Calculated properties

Formula, Symmetry, System, observed, Method, Remark, Theoretical E_gap [eV]
GaAlAs2, P3m1, -, -, HSE06@PBE, -, 1.75
orthorhombic ordered Sc0.75Al0.25N, "Cmmm, #65", +2% uniaxial strain along [001], -, PBEsol, doubtful: the gap is so narrow that the bands may be crossed or inverted, 0.13
orthorhombic Pt10In2CS, "Pmmm, #47", at 3 GPa, -, PBE, -, 0.00
rhombohedral Cd2PCl, "R-3m, #166", -, -, PBE, -, 0.00
monoclinic Ga3AlP2As2, "Cm, #8", -, -, GW (G0W0@PBE), -, 1.85
rhombohedral yttrium(III) oxide, "R-3c, #167", +1.5% biaxial strain in the (0001) plane, unstrained Y2O3 (Ia-3): band gap = 5.6 eV (approximate), GLLB-SC, -, 7.96
α-vanadia, -, -, "optical gap = 2.31 eV (powder, diffuse reflectance)", PBEsol, -, 1.65
germanium(II) sulfide, -, "isolated sheet, +3% biaxial strain in its plane", -, HSE06@PBE, -, 2.65
hexagonal ordered In0.5Ga0.5Te, "P-6m2, #187", -, -, HSE06@PBE, -, 0.74
cubic BST 50/50, "Fm-3m, #225", +1.5% biaxial strain in the (001) plane, "Ba0.5Sr0.5TiO3 (alloy, Pm-3m): optical gap = 3.2 eV (film, spin-coated at 8000 rpm on Si, annealed at 850 C, Tauc plot from reflectance)", r2SCAN, -, 2.13
PbCaTi2O6, P4/mmm, at 8 GPa, -, RPBE, -, 2.03
monoclinic GST-225, "Cm, #8", +3% uniaxial strain along [001], "unstrained Ge2Sb2Te5 (hexagonal, P-3m1): optical gap = 0.5 eV", LDA (VWN), "doubtful: the k-points may have missed a band edge, or a crossing of bands", 0.15